First-principles data

Formula & Space group & System & measured & Functional & Remark & Calculated band gap [eV] \\
\hline
Ga5AlAs6 & P3m1 & - & - & hybrid DFT (HSE06) & - & 1.5 \\
BiAl3O6 & R3 & using the InAl3O6 cell parameters & - & WC & - & 2.6 \\
rutile-type WO2 & - & using the IrO2 cell parameters & - & hybrid DFT (HSE06) & - & 0.0 \\
CsI & P63/mmc & at 1 GPa & CsI (phase not stated) at ambient pressure: band gap = 6.2 eV (Tl-activated, approximate) & GW (G0W0 from PBE) & - & 6.1 \\
NbAg5Sn2 & Pmm2 & - & - & DFT (r2SCAN) & - & 0.0 \\
Ti3Mo3C4Si2 & P-3m1 & - & - & revPBE & - & 0.0 \\
Li2ClI & R-3m & -3.6% biaxial strain in the (10-10) plane & - & GW (G0W0 from PBE) & - & 5.0 \\
In2GaP2As & P3m1 & - & - & DFT-PBEsol & - & 0.0 \\
ordered In0.5Ga0.5As0.5P0.5 & Cm & (010) in-plane biaxial strain of -3%, no out-of-plane cell relaxation & - & SCAN & - & 0.6 \\
wurtzite GaSb & P63mc & - & GaSb (P63mc): band gap = 0.84 eV (nanostructure, monochromated valence EELS onset) & DFT (LDA) & doubtful: the gap is so narrow that the bands may be crossed or inverted & 0.1 \\
15R-SiC & - & - & band gap = 2.9 eV (15R, indirect) & DFT-PBEsol & - & 1.8 \\
ordered In0.5Al0.5BN2 & P3m1 & - & - & DFT-PBE & - & 0.7 \\
h-BN & P63/mmc & biaxially strained by -0.5% in the (0001) plane & unstrained BN (hexagonal (α-BN), P63/mmc): band gap = 6.0 eV (approximate) & HSE06@PBE & - & 4.8 \\
Si3Ge7 & Cm & - & - & DFT-PBE & - & 0.4 \\
HfSiC2 & P63mc & - & - & DFT-PBEsol & - & 1.0 \\
Si4C & Cm & biaxially strained by +0.5% in the (0001) plane & Si0.8C0.2 (alloy, amorphous): band gap = 2.0 eV (film, plasma-deposited from SiH4 and C2H4) & DFT (r2SCAN) & - & 0.0 \\
tetragonal CsPbI3 & - & biaxially strained by -4.5% in the (001) plane & - & DFT-PBEsol & - & 0.9 \\
ferroelectric orthorhombic HfO2 & - & - & HfO2 (monoclinic, P21/c): band gap = 5.7 eV & HSE06@PBE & - & 6.2 \\
ordered Sc0.5Al0.5N & P4/mmm & - & - & DFT (LDA) & - & 0.5 \\
ordered W0.5Mo0.5O2 & P-3m1 & - & - & LDA (VWN) & - & 0.4 \\
H2S & P42nm & - & - & rSCAN & - & 5.0 \\
LaBiFe2O6 & R3 & - & LaBiFe2O6 (orthorhombic perovskite, Pnma): band gap = 2.17 eV (ceramic, UV-Vis-NIR diffuse reflectance) & hybrid DFT (HSE06) & - & 2.4 \\
ordered Hf0.5Ti0.5O2 & Pmmm & uniaxial [010] strain of +1.5% & Hf0.5Ti0.5O2 (orthorhombic, Pbcn): optical gap = 3.42 eV (film, as deposited, indirect allowed transition, XPS Hf:Ti 0.48:0.52, optical absorption) & DFT-PBE & - & 1.8 \\
SiO2 & P3121 & at 9 GPa & SiO2 (hexagonal, P3121) at ambient pressure: band gap = 8.9 eV (direct) & DFT (r2SCAN) & - & 6.8 \\
ordered Mg0.5Zn0.5O & R-3m & uniaxial [0001] strain of -1.2% & Mg0.5Zn0.5O (alloy, P63mc): band gap = 4.5 eV (film) & GW (G0W0 from PBE) & - & 4.3 \\
Hf2W2C3 & R-3m & uniaxial [0001] strain of +1% & - & DFT (r2SCAN) & - & 0.0 \\
ZrSiO4 & Cmmm & at 12 GPa & ZrSiO4 (body-centred tetragonal, I41/amd) at ambient pressure: band gap = 6.5 eV (approximate) & DFT (r2SCAN) & - & 2.1 \\
CaSrNF & R3m & - & - & HSE06@PBE & - & 2.9 \\
alpha-HgI2 & P42/nmc & - & band gap = 2.2 eV (tetragonal) & GW (G0W0 from PBE) & - & 1.9 \\
CuSnO2 & - & free-standing 2D crystal, uniaxial strain of -0.8% in the sheet plane, transverse to the shortest primitive vector & - & DFT-PBEsol & - & 0.0 \\
ordered Mg0.5Zn0.5SiO3 & Cm & using the MgZnGe2O6 cell parameters & - & DFT (r2SCAN) & - & 2.3 \\
Ca3WO6 & R-3 & - & Ca3WO6 (P21/c): band gap = 3.6 eV (powder, diffuse reflectance) & PBE0@PBE & - & 5.9 \\